PBEsol predicts that Mn2PBr (R-3m) (remark: not the ground state) has a calculated E<sub>gap</sub> of 0.00 eV.
PBE+D3(BJ) predicts that beta-rhenium tetrachloride (P2/c) (+1% uniaxial strain along [001]) has an energy relative to the unstrained structure of 0.024 meV atom⁻¹ and a tension-positive uniaxial stress of 0.166 GPa.
r2SCAN predicts that P2O3 (P42/mcm) has a D(E) averaged from about 0.2 eV below to about 0.2 eV above E<sub>F</sub> of 0.168 states/eV per atom.
r2SCAN predicts that Bi<sub>2</sub>RuFeO<sub>6</sub> (R3) has a formation energy per atom of -1.28 eV atom⁻¹.
SevenNet-0 (machine-learned potential) predicts that L10 MnGa (P4/mmm) has a formation energy per atom of -0.15 eV atom⁻¹.
PBEsol gives GaAl<sub>3</sub>N<sub>4</sub> (P-43m) a cell length a of 4.407 angstrom, a mass per unit volume of 4.011 g/cm³, a nearest-neighbor distance averaged over all atoms of 1.902 angstrom, a minimum first-shell coordination distance d<sub>min</sub> of N of 1.895 angstrom and a maximum first-shell N–neighbour separation r<sub>max</sub> of 1.948 angstrom.
PBE predicts that LuAuAl (F-43m) has a cell volume per atom of 23.1 A^3/atom.
PBE gives CdMgAl4O8 (F-43m) a CBM effective mass of 0.33 m₀.
r2SCAN gives Ti2ZrMoC4 (C2/m) a D(E) averaged from about 0.2 eV below to about 0.2 eV above E<sub>F</sub> of 0.330 states/eV per atom.
r2SCAN predicts that Sr<sub>2</sub>CrN<sub>3</sub> (P-1) (at 3 GPa) has a CBM effective mass of 1.34 m₀.
r2SCAN predicts that manganese aluminum boride MAB phase has a net magnetic moment μ of 0.19 μ_B/atom.
PBEsol predicts that Nb2O5 (Cmmm) (+0.8% uniaxial strain along [100]) has a cell volume per atom of 13.8 A^3/atom. As measured, unstrained Nb2O5 (C2/c) has a volume of 11.91 Å³/atom (diffraction).
PET-OMAD-S (machine-learned potential) gives SbIn<sub>2</sub>As<sub>3</sub> (P-6m2) a cell volume per atom of 23.4 A^3/atom.
PBE predicts that ZrTaSi2 (Pmmn) has a cell volume per atom of 17.2 A^3/atom.
LDA predicts that magnesium tin nitride (R3m) (+2% biaxial strain in the (11-20) plane) has an energy relative to the unstrained structure of 8.077 meV atom⁻¹ and an average of the two in-plane principal stresses (tension taken as positive) of 4.562 GPa.
EAM (force field) gives Fe2Co2PdNi3 (Pmm2) a K<sub>0</sub> of 152 GPa.